Simulation summary

Sr2Pd (Pnma) was studied in DFT-r2SCAN, where its crystal density equals 4.77 g/cm3, its E_hull (compound itself excluded from the hull) equals 51 meV per atom, its cohesive energy per atom equals 2.97 eV atom⁻¹ and its DOS at E_F equals 0.38 per eV per atom.
the TiTaN3(100) surface (Pnma) was studied in DFT-r2SCAN, where its E_surf equals 1.08 J/m2.
Ag2CdGeTe2Se2 (C2) was studied in HSE06+D3, where its enthalpy of formation equals -0.24 eV atom⁻¹.
Within DFT-r2SCAN, silver plumbite (C2/c) is found to have an incompressibility of 48 GPa.
LaY3Sc4O12 (Pm) was studied in DFT-HSE06, where its minimum direct CB1–CB2 splitting near the CBM (HSE06, up to 5 eV) equals 0.09 eV.
Sr6PbO8 (Fm-3m) was studied in DFT-HSE06, where its calculated smallest direct band-gap energy E_g,dir equals 3.14 eV, its calculated band gap including spin-orbit coupling equals 3.02 eV, its crystal density equals 5.41 g/cm3 and its E_hull (compound itself excluded from the hull) equals 6 meV per atom.
In experiments on BaGd2Te4 (Pnma), the volume is 35.64 Å³/atom (diffraction). BaGd2Te4 (Pnma) was studied in DFT-r2SCAN, where its mean atomic volume equals 36.6 A^3/atom.
BaCdPF (P4/nmm) was studied in HSE06 with spin-orbit coupling where it matters, averaged at 300 K, over all directions, where its average hole effective mass (HSE06) equals 0.76 m0.